First-principles data

bismuth copper oxysulfide in P4/nmm
functional: DFT (r2SCAN)
volume: 16.1 Å³ per atom

PuPdAs in P6$_{3}$/mmc
functional: DFT (r2SCAN)
volume: 21.0 Å³ per atom

Re$_{9}$Cu$_{3}$Al$_{8}$ in I4/mmm
functional: DFT (r2SCAN)
volume: 13.9 Å³ per atom

rock salt NaCl
functional: DFT (r2SCAN)
volume: 22.0 Å³ per atom
measured: volume 22.19 Å³/atom (diffraction)

RbMn2F8 in P2/m
functional: r²SCAN+U
volume: 16.3 Å³ per atom

EuSe2 in I4/mcm
functional: r²SCAN+rVV10
volume: 25.5 Å³ per atom

KClO4 in F-43m
functional: DFT-PBE
volume: 35.2 Å³ per atom
measured: KClO4 (Pnma): volume 14.80 Å³/atom (120 K, diffraction)

Nb$_{2}$B$_{3}$ in P4/mbm
functional: DFT-PBE
volume: 12.0 Å³ per atom

ZrTaB$_{8}$ in Amm2
functional: DFT (r2SCAN)
volume: 8.5 Å³ per atom

LaRu$_{2}$Si$_{2}$ in I4/mmm
functional: DFT-PBE
volume: 18.0 Å³ per atom

Rb$_{2}$PdS$_{6}$ in C2/m
functional: r²SCAN+rVV10
volume: 25.2 Å³ per atom

SrNiAs in P-6m2
functional: DFT (r2SCAN)
volume: 21.5 Å³ per atom

DySbTe in P4/nmm
functional: DFT-PBE
volume: 28.3 Å³ per atom

PMW in C2/m
functional: DFT (r2SCAN)
volume: 12.7 Å³ per atom
measured: Pb2MgWO6 (Pnma): volume 12.90 Å³/atom (diffraction)

Li8N2Te in I41md
functional: DFT (r2SCAN)
volume: 12.2 Å³ per atom

NiMn$_{2}$NbO$_{6}$ in P1
functional: DFT (r2SCAN)
volume: 10.8 Å³ per atom

Ni2BeSi2 in P-3m1
functional: DFT (r2SCAN)
volume: 11.2 Å³ per atom

ferrous tantalate in P4$_{2}$/mnm
functional: r²SCAN+U
volume: 11.6 Å³ per atom
measured: volume 11.58 Å³/atom (diffraction)

Li$_{2}$SrPb in Fm$\bar{3}$m
functional: r²SCAN+rVV10
volume: 23.4 Å³ per atom

ordered Cs$_{0.5}$Na$_{0.5}$F in Pna2$_{1}$
functional: DFT (r2SCAN)
volume: 23.2 Å³ per atom

Eu(OH)Cl·2H2O in P21
functional: r²SCAN+rVV10
volume: 11.5 Å³ per atom

C$_{8}$N$_{4}$S$_{8}$ in P$\bar{1}$
functional: r²SCAN+D4
volume: 16.4 Å³ per atom

Mg$_{3}$NiFe$_{2}$O$_{8}$ in R$\bar{3}$m
functional: r²SCAN+U
volume: 10.2 Å³ per atom

CsOs(PO$_{4}$)$_{2}$ in P$\bar{3}$
functional: DFT (r2SCAN)
volume: 15.7 Å³ per atom

NaAlI4 in P21/c
functional: r²SCAN+rVV10
volume: 39.4 Å³ per atom
measured: NaAlI4 (Pnma): volume 41.29 Å³/atom (diffraction)

Ba$_{2}$UTiO$_{6}$ in I4/mmm
functional: r²SCAN+U
volume: 15.0 Å³ per atom

Gd(OH)$_{2}$Cl in P2$_{1}$/m
functional: r²SCAN+rVV10
volume: 11.8 Å³ per atom
measured: volume 12.00 Å³/atom (141 K, diffraction)

Zr$_{3}$Nb$_{2}$N$_{6}$ in C2/m
functional: DFT (r2SCAN)
volume: 12.1 Å³ per atom

BaLaFe$_{8}$ in P$\bar{3}$m1
functional: DFT (r2SCAN)
volume: 19.2 Å³ per atom

LiMnO2 in Pnma
functional: r²SCAN+U+rVV10
volume: 9.1 Å³ per atom
measured: LiMnO2 (Pmmn): volume 9.23 Å³/atom (diffraction)

LaHS in P6$_{3}$/mmc
functional: HSEsol
volume: 17.4 Å³ per atom

CsPdPb in F$\bar{4}$3m
functional: DFT (r2SCAN)
volume: 38.9 Å³ per atom